AlLiSe₂ (R3m) by r²SCANh => calculated band-gap energy 1.93 eV [observed: AlLiSe2 (Pna21): band gap 3.6 eV (powder, optical band gap)]